First-principles data

Formula; Space group; Functional; Result; observed
CrHfN2; I41/amd; r2SCAN meta-GGA; "density of states at the Fermi level with spin-orbit coupling 0.30 per eV per atom; atomization energy per atom with SOC 6.12 eV per atom"; -
ZrPt₄Al₃; No. 166; r2SCAN meta-GGA; "λ at the reflectance dip 420 nm; reflectance at the dip 38 %"; -
KAlGe₃O₈; No. 8; r2SCAN meta-GGA; "magnitude of the Al quadrupole coupling constant 3.56 MHz; Al NQR frequency ν_NQR (highest line) 0.953 MHz"; -
Nb₄SnB₂S; No. 187; r2SCAN meta-GGA; compression modulus 172 GPa; -
La6SiP2S3; C2/m; r2SCAN+rVV10; "second-order elastic constant C44 75.3 GPa; second-order elastic constant C55 37.0 GPa; second-order elastic constant C66 33.9 GPa; second-order elastic constant C15 20.5 GPa; second-order elastic constant C25 -9.6 GPa; second-order elastic constant C35 -6.8 GPa"; -
ZrV₂F₈; No. 12; r2SCAN+U; "nearest-neighbour Zr–F distance 2.01 Å; nearest-neighbour V–F distance 2.06 Å"; -
Sc₆Ni₅Ru; No. 65; r2SCAN meta-GGA; "λ at the reflectance dip 550 nm; reflectance at the dip 33 %"; -
LaCuZn2; F-43m; r2SCAN meta-GGA; formation energy -0.18 eV per atom; -
scheelite-type BaWO4; I41/a; r2SCAN meta-GGA; "∂Eg/∂p -4.3 meV/GPa; theoretical dE_g/d ln V 0.27 eV; theoretical dE_g^dir/d ln V -0.21 eV; bulk modulus (K) 62.8 GPa"; pressure slope of the gap 8.9 meV/GPa (scheelite, direct gap), bulk modulus 57 GPa (scheelite, powder x-ray diffraction under pressure)
Mg₃Zn₂Al; No. 227; r2SCAN meta-GGA; compression modulus 60 GPa; -
Mn₂Fe₃Zn; No. 123; r2SCAN meta-GGA; "μ_0M_s 0.40 T; spin polarization P at the Fermi energy -28 %"; -
C₂₄H₃₆CoN₂O₈; No. 1; r2SCAN+rVV10; "energy offset ΔE to the next same-spin valence band 0.19 eV; magnitude of the VBM offset between spin channels 0.08 eV"; -